formula; space group; system; experiment; theory; remark; result
orthorhombic GaBaBO₄; Pnma; -; -; MACE-MPA-0 (machine-learned potential); -; frequency of the lowest Γ-point optical mode (negative values denote imaginary frequencies) -117.6 cm⁻¹
tetragonal TaPb₂FeO₆; I4/m; -; -; PBEsol; not the ground state; frequency of the lowest Γ-point optical mode (negative values denote imaginary frequencies) -69.79 cm⁻¹
rhombohedral ordered Cd₀.₃₇₅Zn₀.₆₂₅Te; R3m; -; -; bond-order (force field); -; frequency of the lowest Γ-point optical mode (negative values denote imaginary frequencies) 19.83 cm⁻¹
triclinic C₂₃H₁₁F₅O₂S₂; P-1; -; -; PET-OMat-S+D3(BJ) (machine-learned potential); doubtful: the cell isn't fully relaxed; frequency of the lowest Γ-point optical mode (negative values denote imaginary frequencies) -68.60 cm⁻¹
CaFeN3; Cmcm; -; -; PET-OMat-S (machine-learned potential); -; frequency of the lowest Γ-point optical mode (negative values denote imaginary frequencies) -77.50 cm⁻¹
Zr2SnB; R-3m; -; -; MACE-MPA-0 (machine-learned potential); -; frequency of the lowest Γ-point optical mode (negative values denote imaginary frequencies) 64.04 cm⁻¹
monoclinic Ga₄AgCuPt₂; Pm; -; -; MACE-MPA-0 (machine-learned potential); -; frequency of the lowest Γ-point optical mode (negative values denote imaginary frequencies) 57.74 cm⁻¹
trigonal VSnS₂Se₂; P-3m1; -; -; rVV10; -; frequency of the lowest Γ-point optical mode (negative values denote imaginary frequencies) 28.43 cm⁻¹
monoclinic C₅H₅FBrN; P2₁/m; -; -; PET-MAD-S 1.6+D3(BJ) (machine-learned potential); -; frequency of the lowest Γ-point optical mode (negative values denote imaginary frequencies) 34.50 cm⁻¹
cubic SnTl₂Cl₆; Fm-3m; (001) in-plane biaxial strain of +1.5%; unstrained SnTl2Cl6 (Fm-3m): refractive index 1.886 (powder, at 589 nm, grain immersion in white light); PBEsol; -; "frequency of the lowest Γ-point optical mode (negative values denote imaginary frequencies) -36.94 cm⁻¹; average high-frequency dielectric constant 3.994; n_avg (long-wavelength limit, mean over directions) 1.999"
CdZn3Se2Te2; Pmm2; -; -; Stillinger-Weber (force field); -; frequency of the lowest Γ-point optical mode (negative values denote imaginary frequencies) 53.50 cm⁻¹
tetragonal Zn₂Au₉Fe; P4/mmm; -; -; PET-OMat-S (machine-learned potential); -; frequency of the lowest Γ-point optical mode (negative values denote imaginary frequencies) 32.12 cm⁻¹
tetragonal Pb₂In; I4/mmm; -; -; MACE-MPA-0 (machine-learned potential); -; frequency of the lowest Γ-point optical mode (negative values denote imaginary frequencies) 29.84 cm⁻¹
α-Mn₂O₃; Ia-3; -; -; SevenNet-0 (machine-learned potential); -; frequency of the lowest Γ-point optical mode (negative values denote imaginary frequencies) -139.8 cm⁻¹
tetragonal AlFe₄Hf₅; P4/mmm; -; -; r2SCAN; doubtful; frequency of the lowest Γ-point optical mode (negative values denote imaginary frequencies) 46.85 cm⁻¹
trigonal AlGaInN₃; P3m1; -; -; PBEsol; -; frequency of the lowest Γ-point optical mode (negative values denote imaginary frequencies) 91.98 cm⁻¹